- Rb3Fe5O9 (P-3m1): r²SCAN+U formation energy per atom -1.67 eV per atom
- UO3 (P63/mmc, #194): r²SCAN+rVV10 calculated minimum direct band gap 1.37 eV; vs experiment: UO3 (P21): band gap 2.17 eV (experimental value quoted from Idriss)
- YZn3N3 (P63/mmc, #194): r2SCAN clamped-ion permittivity ε∞ computed with the r2SCAN functional 7.70
- K2Tl3I5 (C2/m, #12): r²SCAN+rVV10 theoretical density 4.71 g cm⁻³, energy relative to competing phases 64 meV per atom, cohesive energy Ec 2.66 eV per atom
- Eu3Pt3SiP2 (P-6m2, #187): r2SCAN formation energy per atom -1.24 eV per atom
- BaTiS3 (P63mc, #186): r2SCAN mean atomic volume 23.4 Å3/atom; vs experiment: BaTiS3 (P63/mmc): volume 22.92 Å³/atom (diffraction)
- KNaHg2Cl6 (Pmc21): r²SCAN+rVV10 theoretical density 4.38 g cm⁻³, energy relative to competing phases 25 meV per atom, cohesive energy Ec 2.53 eV per atom
- NiPd2Zn (P4/mmm, #123), double counting: fixed, kelvin: 600: PBEsol+DMFT at 600 K with a fixed double counting magnetic-ion character at the poorer band edge in DMFT, set to 0 if gapless or if a wide band determines the gap 0.0 %
- ordered Rb1.5K0.5NaP (P3m1, #156): an optimally tuned hybrid (PBE-based) tuned short-range Fock exchange fraction α 26.8 %, spread Ω of the Wannier function used in the optimal tuning 4.17 Å²
- Lu2TeO6 (P21212): r²SCAN+rVV10 calculated minimum direct band gap 3.95 eV
- Tb3Mg11Ru2 (P4/mmm, #123): r2SCAN theoretical density 4.33 g cm⁻³, D(EF) 0.416 per eV per atom
- TlNiCl3 (P63/mmc): r²SCAN+U maximum local magnetic moment 1.66 Bohr magnetons, μ_0M_s 0.00 T, ferromagnetic stabilization energy relative to the lowest competing magnetic order -6.8 meV per magnetic atom